Calculated properties

- rocksalt lead(II) selenide: DFT-HSE06 unit-cell edge length a 6.167 Å [lab value: a = 6.14 Å (powder, X-ray diffraction)]
- LaIn3 in Pm-3m: PBE+D3 unit-cell edge length a 4.725 Å [lab value: a = 4.732 Å]
- fcc cesium: DFT-PBE unit-cell edge length a 7.775 Å
- AlB2-type yttrium diboride in P6/mmm: LAK unit-cell edge length a 3.313 Å, c 3.885 Å [lab value: a = 3.304, c = 3.846 Å (diffraction)]
- boron suboxide in R-3m: PBE0 unit-cell edge length a 5.358 Å, c 12.260 Å [lab value: a = 5.37, c = 12.31 Å (rhombohedral, hexagonal axes)]
- CdCl2 in R-3m: B3LYP (remark: it relaxed far from the starting structure) unit-cell edge length a 3.953 Å, c 26.648 Å [lab value: a = 3.86, c = 17.5 Å (C19)]
- AuNb3 in Pm-3n: DFT-PBEsol unit-cell edge length a 5.175 Å [lab value: a = 5.21 Å (A15)]
- cubic perovskite potassium nickel trifluoride: optB86b-vdW unit-cell edge length a 4.006 Å [lab value: a = 4.012 Å (perovskite, cubic or pseudocubic cell)]
- rocksalt silver monofluoride: PBE+D3 unit-cell edge length a 4.960 Å [lab value: a = 4.93 Å (NaCl type)]
- rutile-type nickel difluoride: r2SCAN0 unit-cell edge length a 4.633 Å, c 3.058 Å [lab value: a = 4.65, c = 3.083 Å (rutile)]
- RbScSe2O6 in P63mc: PBE0 unit-cell edge length a 5.610 Å, c 12.668 Å [lab value: a = 5.593, c = 12.233 Å (298 K, diffraction)]
- ferrous sulphate in Pnma: PBE+U unit-cell edge length a 8.836 Å, cell parameter along the b axis 6.939 Å, c 4.901 Å [lab value: a = 8.704, b = 6.801, c = 4.787 Å (293 K, diffraction, on the paper's own axes)]
- AlB2-type zirconium diboride in P6/mmm: DFT-r2SCAN unit-cell edge length a 3.167 Å, c 3.552 Å [lab value: a = 3.169, c = 3.53 Å]
- potassium periodate in I41/a: r2SCAN0 unit-cell edge length a 5.723 Å, c 12.348 Å [lab value: a = 5.75, c = 12.63 Å (tetragonal)]
- B1 yttrium monosulfide: HSEsol unit-cell edge length a 5.458 Å [lab value: a = 5.466 Å (NaCl type)]
- rocksalt uranium monoxide: PBE+D3 unit-cell edge length a 4.824 Å [lab value: a = 4.93 Å (cF8)]
- trititanic acid in C2/m: B3LYP unit-cell edge length a 16.526 Å, cell parameter along the b axis 3.742 Å, c 9.527 Å, angle β between lattice vectors a and c 99.79 degrees
- orthorhombic yttrium trifluoride: vdW-DF2 unit-cell edge length a 6.412 Å, cell parameter along the b axis 7.013 Å, c 4.579 Å [lab value: a = 6.353, b = 6.85, c = 4.393 Å (diffraction, on the paper's own axes)]
- NaInTe2O6 in Pbca: DFT (LDA) unit-cell edge length a 7.927 Å, cell parameter along the b axis 13.419 Å, c 10.626 Å [lab value: a = 8.265, b = 13.568, c = 10.673 Å (298 K, diffraction, on the paper's own axes)]
- LiH in Fm-3m: DFT-r2SCAN unit-cell edge length a 4.006 Å [lab value: a = 4.085 Å (rock salt, X-ray diffraction)]
- SmNaP2S6 in P21/c: r2SCAN+rVV10 unit-cell edge length a 11.541 Å, cell parameter along the b axis 7.304 Å, c 11.045 Å, angle β between lattice vectors a and c 111.41 degrees
- BaZnOS in Cmcm: MS2 unit-cell edge length a 3.942 Å, cell parameter along the b axis 12.880 Å, c 6.093 Å [lab value: a = 3.962, b = 12.854, c = 6.117 Å (240 K, diffraction, on the paper's own axes)]
- Cr2K3P3S12 in P21/c: BEEF-vdW (remark: it relaxed far from the starting structure) unit-cell edge length a 10.055 Å, cell parameter along the b axis 12.606 Å, c 19.595 Å, angle β between lattice vectors a and c 114.36 degrees
- ZnBa2Si2O7 in C2/c: revPBE unit-cell edge length a 8.597 Å, cell parameter along the b axis 10.938 Å, c 8.614 Å, angle β between lattice vectors a and c 110.79 degrees
- GdScS3 in Pnma: RPBE unit-cell edge length a 7.109 Å, cell parameter along the b axis 9.688 Å, c 6.519 Å [lab value: a = 7.036, b = 9.457, c = 6.383 Å (diffraction, on the paper's own axes)]
- thallium arsenic selenide in R3m: vdW-DF2 unit-cell edge length a 10.595 Å, c 7.489 Å [lab value: a = 9.87, c = 7.094 Å (single crystal, single-crystal X-ray diffraction)]
- PbCsI2Br in Pnma: DFT-PBEsol unit-cell edge length a 8.930 Å, c 8.514 Å
- A15 vanadium-gallium: LAK unit-cell edge length a 4.905 Å [lab value: a = 4.83 Å (Cr3Si type)]
- vacancy-ordered double perovskite cesium tin(IV) bromide: B3LYP unit-cell edge length a 11.454 Å [lab value: a = 10.79 Å (J1_1 (K2PtCl6 type), diffraction)]
- Tl2TeBr6 in P4/mnc: r2SCAN-L unit-cell edge length a 7.416 Å, c 11.122 Å [lab value: a = 7.468, c = 10.682 Å (diffraction)]
- chalcopyrite zinc silicon arsenide: PBE+D3 unit-cell edge length a 5.595 Å, c 10.903 Å [lab value: a = 5.61, c = 10.88 Å]
- cuprous fluoride in F-43m: RPBE unit-cell edge length a 4.991 Å